CdHgS2 (Pna21), -0.75% biaxial strain in the (001) plane by hybrid DFT (HSE06) -> average volume per atom 26 Å³ per atom
Pb2CdS3 (I4/mmm), +0.5% biaxial strain in the (110) plane by hybrid DFT (HSE06) -> out-of-plane strain ε_⊥ for the (110) orientation -0.122 %
monoclinic Pb2Zr3O8 (C2/m) by SevenNet-l3i5 (machine-learned potential) -> bulk elastic modulus 63 GPa
tetragonal Zr2RuGe2 (P4/mbm), +1% [110] uniaxial strain, lateral dimensions fixed by HSEsol -> D(E) averaged from about 0.2 eV below to about 0.2 eV above E_F 0.234 states/eV per atom, elastic strain energy 1.832 meV/atom, axial stress under uniaxial loading (tensile positive) 3.436 GPa
C18H4F4N4S4 (P-1) by CHGNet 0.3.0+D3(BJ) (machine-learned potential) (remark: doubtful: it relaxed to a cell whose proportions differ from the given one's by over 8%) -> average volume per atom 12 Å³ per atom [expt.: volume 12.15 Å³/atom (93 K, diffraction)]
monoclinic Hg3ZnSe3Te (Pm) by Stillinger-Weber (force field) -> average volume per atom 28 Å³ per atom
orthorhombic Rh5Al3 (Cmmm), +2% isotropic strain within the (010) plane by v2-sregTM -> D(E) averaged from about 0.2 eV below to about 0.2 eV above E_F 0.584 states/eV per atom
ZrNbCAs (P3m1) by DFT (r2SCAN) (remark: doubtful) -> energy difference ΔE with respect to the P-3m1 arrangement having 10% dissimilar-atom pairs 10.44 meV/atom